Calculations on L12 Fe3Ge (-1% uniaxial strain along [001]) with DFT-PBEsol yield a volume of 11.5 Å³ per atom. In experiments on unstrained Fe3Ge (P63/mmc), the volume is 12.21 Å³/atom (diffraction).

Calculations on Cd3Zn4S5Se2 [R3m, rhombohedral] (on the lattice of Mg3Zn4S5Se2) with DFT-PBEsol yield an electron effective mass of 0.13 m0.

With HSE06+D3, we obtain for Hf4TiSSe9 [Cm, monoclinic] a calculated density of 6.769 g/cc, an average nearest-neighbor distance of 2.595 angstrom, an a-axis lattice constant of 31.86 angstrom, a cell length b of 3.692 angstrom, a length of lattice vector c of 6.276 angstrom and a β angle of the conventional unit cell of 90.03 deg.

With DFT-r2SCAN, we obtain for Zr3Co3Zn2Hg intermetallic [Amm2, orthorhombic] (Amm2 order with 33% unlike pairs) an a-axis lattice constant of 3.339 angstrom, a cell length b of 12.33 angstrom, a length of lattice vector c of 7.012 angstrom, a calculated density of 8.995 g/cc and an average nearest-neighbor distance of 2.542 angstrom.

With DD-RSH-CAM, we obtain for SnZnSSe [P3m1] (+2% biaxial strain in the (0001) plane) a theoretical direct gap Eg,dir of 1.473 eV.

With PET-OMat-S (machine-learned potential), we obtain for Fe [Fm-3m, cubic] (+1.5% uniaxial strain along [111]) a strain energy Es of 1.305 meV per atom and a uniaxial stress (tension positive) of 2.865 GPa.

Calculations on Hf2IrRhMn2Ga2 [P-4m2, tetragonal] with DFT-r2SCAN yield a net magnetization of 1.08 μB per atom.

With DFT-PBEsol, we obtain for ZrNbSi2Bi2 [P4mm, tetragonal] a volume of 20.0 Å³ per atom.

Calculations on AgCrP2S6 [P2/c, monoclinic] with r²SCAN+rVV10 (remark: not the ground state) yield a theoretical electronic band gap of 1.22 eV. As measured, AgCrP2S6 (P2/c) has an optical gap of 1.32 eV (300 K, absorption onset from transmission and reflection).

With rVV10, we obtain for C5H6N2S5 [P-1] a lowest optical-branch frequency at the BZ center (negative for an imaginary mode) of 37.73 cm⁻¹.

Calculations on MnReB8 (manganese rhenium boride) [P2/m, monoclinic] with DFT-r2SCAN yield a volume of 7.8 Å³ per atom.

Calculations on GaAl3SbPAs2 [Imm2, orthorhombic] (Imm2 order with 100% unlike pairs) with DFT-r2SCAN yield a volume of 23.7 Å³ per atom.